Calculated properties

stannite Cu2CdSnSe4 (I-42m); PBE; volume: 25.4 Å^3/atom; vs experimental value: volume 24.26 Å³/atom (diffraction)
NaCl-type OSr; B3LYP; E_f: -2.99 eV atom⁻¹; vs experimental value: formation enthalpy -592 kJ/mol (NaCl type, 298 K)
hexagonal close-packed Re; r2SCAN+D3; bulk modulus K: 401 GPa; vs experimental value: bulk modulus 363 GPa
rock-salt YS (Fm-3m); rev-vdW-DF2; E_f: -2.16 eV atom⁻¹
cubic Al20LaTi2 (Fd-3m, no. 227); AM05; magnetic moment: 0.00 μ_B/atom
rhombohedral CCoO3 (R-3c, no. 167); LAK; E_f: -1.50 eV atom⁻¹; vs experimental value: formation enthalpy -172.39 kcal/mol (298 K)
post-perovskite CaIrO3; vdW-DF2; local spin moment on Ir: 0.40 μ_B
Ba3P3O10Cl (Pca21); PBE+D3; volume: 16.7 Å^3/atom; vs experimental value: volume 16.64 Å³/atom (293 K, diffraction)
L12 FePd3; PBE; volume: 14.7 Å^3/atom
beta-Cs2O4S; PBE; a-axis length: 8.482 Å; unit cell dimension c: 11.183 Å; vs experimental value: a = 8.218, b = 6.244, c = 10.916 Å (diffraction, on the paper's own axes)
Ag6Mo10O33 (P-1); HSE06 (remark: it relaxed far from the starting structure); volume: 14.4 Å^3/atom; vs experimental value: volume 13.71 Å³/atom (diffraction)
rock-salt SrTe (Fm-3m); revTPSS; volume: 37.5 Å^3/atom
cubic IK (Fm-3m, no. 225); r2SCAN+rVV10; volume: 43.0 Å^3/atom; vs experimental value: volume 43.78 Å³/atom (diffraction)
rock-salt CTi (Fm-3m, no. 225); vdW-DF2; bulk modulus K: 223 GPa; vs experimental value: bulk modulus 241 GPa (single crystal, 298 K)
cubic Ni (Fm-3m, no. 225); optB86b-vdW; a-axis length: 3.490 Å; vs experimental value: a = 3.52 Å
body-centered cubic Ag3O4P; BEEF-vdW; E_f: -1.10 eV atom⁻¹; vs experimental value: formation enthalpy -1005 kJ/mol (298 K)
rock-salt CHf (Fm-3m, no. 225); r2SCANh; E_f: -1.10 eV atom⁻¹; vs experimental value: formation enthalpy -230.1 kJ/mol (298 K)
Pd2Si (P-62m); BLYP; a-axis length: 6.600 Å; unit cell dimension c: 3.655 Å; vs experimental value: a = 6.493 Å (Fe2P type)
cubic CeOs4P12 (Im-3, no. 204); revPBE; volume: 15.9 Å^3/atom
rhombohedral AgAsSe2 (R-3m, no. 166); revTPSS; volume: 21.0 Å^3/atom; vs experimental value: volume 22.54 Å³/atom (diffraction)
monoclinic O13V6 (C2/m, no. 12); AM05; a-axis length: 11.777 Å; b-axis lattice constant: 3.660 Å; unit cell dimension c: 10.066 Å; lattice angle β: 100.75 °; vs experimental value: a = 11.922, b = 3.68, c = 10.138 Å (on the paper's own axes)
cubic IrSn2 (Fm-3m, no. 225); r2SCAN+D4; a-axis length: 6.347 Å; vs experimental value: a = 6.34 Å (cF12)
tetragonal BiIO; r2SCANh; a-axis length: 3.993 Å; unit cell dimension c: 9.604 Å; vs experimental value: a = 3.996 Å (powder)
rutile-type F2Mn, on the r2SCAN+D3 structure; HSE06 (remark: on the structure from r²SCAN+D3); electronic part of the relative permittivity (εel): 2.30; vs experimental value: electronic permittivity 2.25 (rutile, single crystal, along c, infrared reflectivity)
orthorhombic Co2Si (Pnma, no. 62); vdW-DF2; volume: 11.4 Å^3/atom; vs experimental value: volume 10.89 Å³/atom (diffraction)
cubic O3SrTi; revPBE+D3; NAC-corrected ω_max at Γ: 761 cm-1
CrP4 (C2/c); revPBE; E_f: -0.26 eV atom⁻¹
rock-salt EuSe (Fm-3m, no. 225); optB88-vdW; volume: 28.2 Å^3/atom; vs experimental value: volume 29.66 Å³/atom (diffraction)
cubic perovskite Cl3MnTl; vdW-DF2 (remark: in its own antiferromagnetic order); magnetic moment: 0.00 μ_B/atom
nichromite (Cr2NiO4); vdW-DF-cx; local spin moment on Ni: 1.25 μ_B; local spin moment on Cr: 2.21 μ_B; vs experimental value: Cr2NiO4 (Fddd): ordered moment 1.83 μB (for Ni, 2 K, neutron powder diffraction), ordered moment 1.49 μB (for Cr, 2 K, neutron powder diffraction)
trigonal Cs3I9Sb2 (P-3m1, no. 164); PBE+D3; a-axis length: 8.397 Å; unit cell dimension c: 10.379 Å; vs experimental value: a = 8.407, c = 10.399 Å (layered polymorph, 300 K, powder XRD)
B2 AlNi (Pm-3m, no. 221); r2SCAN; effective isotropic shear modulus μ: 84.4 GPa; polycrystalline Young's modulus E: 219 GPa; Poisson's ratio of a randomly oriented polycrystal: 0.295; second-order elastic constant C11: 234 GPa; second-order elastic constant C12: 150 GPa; second-order elastic constant C13: 150 GPa; vs experimental value: shear modulus 76 GPa, Young's modulus 190 GPa, Poisson's ratio 0.313 (polycrystal, 295 K), C11 199 GPa, C12 143 GPa (B2, single crystal, 298 K)